Calculated properties

[LDA] Cs2Al2P2S (C2/m), (010) face, 4.0 Å thick film: E_vac − E_VBM = 3.36 eV
[r2SCAN] IrCoGe2 (Fm-3m), (110) face, 8.5 Å thick film: calculated Eg = 0.00 eV
[mBEEF] RaPtBr6 (R-3m) (remark: doubtful): average electron effective mass = 0.48 m0
[HSE06] Ca3Pd2Ag (P4/mmm), Mg at the Ag position (Mg_Ag), substituted fraction x = 1/4: average DOS within approximately ±0.4 eV of the Fermi level = 0.329 states/eV per atom
[r2SCAN+rVV10] Rb2CdSnCl6 (R-3), (10-10) face, 4.4 Å thick film: E_vac − E_VBM = 6.50 eV
[HSE06] CdSnZn2Te4 (I-4), (100) face, 9.8 Å thick film: calculated Eg = 1.38 eV
[BLYP] Na4RuH6 (R-3c), Ir substituting for Ru, 1 in 4 (remark: doubtful: it includes the strain energy of another functional's geometry): substitutional energy = 0.33 eV
[rev-vdW-DF2] In2AlPAs2 (P-3m1), (10-10) face, 13.4 Å thick film: calculated Eg = 0.00 eV
[HSE06] Mg5Zn (P4/mmm), (110) surface, 8.9 Å film: average DOS within approximately ±0.2 eV of the Fermi level = 0.323 states/eV per atom
[r2SCAN] CoAlGe (P4/nmm), Sn at the Ge position (Sn_Ge), substituted fraction x = 1/8: average DOS within approximately ±0.4 eV of the Fermi level = 0.359 states/eV per atom, spin polarization around the Fermi energy = 15.68 %, net magnetic moment of the simulation cell (spin only) = 4.696 μB, largest on-site spin moment = 0.700 μB
[PBEsol] Hf3RhPd2Al3 (P-62m), (10-10) face, 12.4 Å thick film: γ_surf = 2.17 J m⁻²
[HSE06] MgAl2B6, (10-10) film, about 14 Å thick ({11-20} on the underlying hexagonal axes), with In for the outermost Al: calculated Eg = 0.00 eV
[r2SCAN] YNbAsO (P4/nmm), (100) face, 9.8 Å thick film: average DOS within approximately ±0.2 eV of the Fermi level = 0.437 states/eV per atom
[vdW-DF2] Ba2CN2I2 (C2/m), (010) face, 7.1 Å thick film (remark: doubtful: it includes the strain energy of another functional's geometry): γ_surf = 0.33 J m⁻²
[LDA] Rb2K2OBr2 (I4/mmm): frequency of the lowest Γ-point optical mode (negative values denote imaginary frequencies) = 43.81 cm-1
[SCAN] GeSb2Te4 (R3m), Ru at the Sb position (Ru_Sb) (site 2 of 2), substituted fraction x = 1/8: calculated highest occupied to lowest unoccupied eigenvalue gap = 0.000 eV
[HSE06+D3(BJ)] Ni2CuTe4S2 (Cm): formation energy = -0.23 eV/atom
[HISS] In2GaAl4P7 (Cm), neutral Ga on the Al site (Ga_Al) (site 3 of 4), periodic cell with 28 atoms: calculated widest band gap in the vicinity of the Fermi level = 2.444 eV, calculated highest occupied to lowest unoccupied eigenvalue gap = 2.444 eV
[r2SCAN] ZnP2 (Pna21): strong-absorption onset (α = 10 μm⁻¹) = 2.602 eV, R at 589 nm = 31.67 %, optical constant n at 589 nm = 3.573, extinction coefficient at 589 nm = 0.047, optical constant n at 193 nm = 1.969, extinction coefficient at 193 nm = 2.676; vs lab value: ZnP2 (P41212): refractive index = 3.28 (single crystal, at 632.8 nm, in the basal plane, 293 K)
[HSE06] Y2Pt (Pnma): average DOS within approximately ±0.4 eV of the Fermi level = 0.758 states/eV per atom
[PBEsol] BaNiZnGe2 (F222): cell parameter a = 6.062 angstrom, b = 6.060 angstrom, c = 10.68 angstrom, density = 6.887 g/cc, mean NN distance = 2.654 angstrom, average nearest-neighbor distance around Ba (CN = 16) = 3.384 angstrom
[HSE06] TaZn8 (I4/mmm), (100) face, 12.3 Å thick film (remark: doubtful: it includes the strain energy of another functional's geometry): γ_surf = 0.82 J m⁻²
[r2SCAN] MgLa2GeO6 (R-3), W at the La position (W_La), substituted fraction x = 1/6: net magnetic moment of the simulation cell (spin only) = 3 μB, largest on-site spin moment = 2.237 μB
[PBEsol] CaMnF6 (C2/m), (100) face, 3.9 Å thick film: magnetic moment = 0.38 μ_B/atom
[HSE06] MgCd2O3 (Cmc21), (100) face, 15.8 Å thick film: γ_surf = 0.90 J m⁻²
[r2SCAN] V2MoRuCN (C2): average nearest-neighbor distance around V (CN = 3) = 2.043 angstrom
[r2SCAN] Au5Zn2 (C2/c), (100) face, 12.7 Å thick film: γ_surf = 1.19 J m⁻²
[MS1] Ba4SiCl4 (C2/m), (001) face, 9.7 Å thick film: E_vac − E_VBM = 2.71 eV
[PBEsol] YSc3As4 (Cmmm): average volume per atom = 20.9 Å³/atom
[PBEsol] MnFeGe (Pmmn), (010) face, 7.5 Å thick film: WF = 4.57 eV
[vdW-DF2] Cu3AsS4 (P-43m): average DOS within approximately ±0.4 eV of the Fermi level = 0.376 states/eV per atom
[PET-OMAD-S (machine-learned potential)] HfNi2B2 (I4/mmm), Ti at the Hf position (Ti_Hf), substituted fraction x = 1/5: substitutional energy = 0.33 eV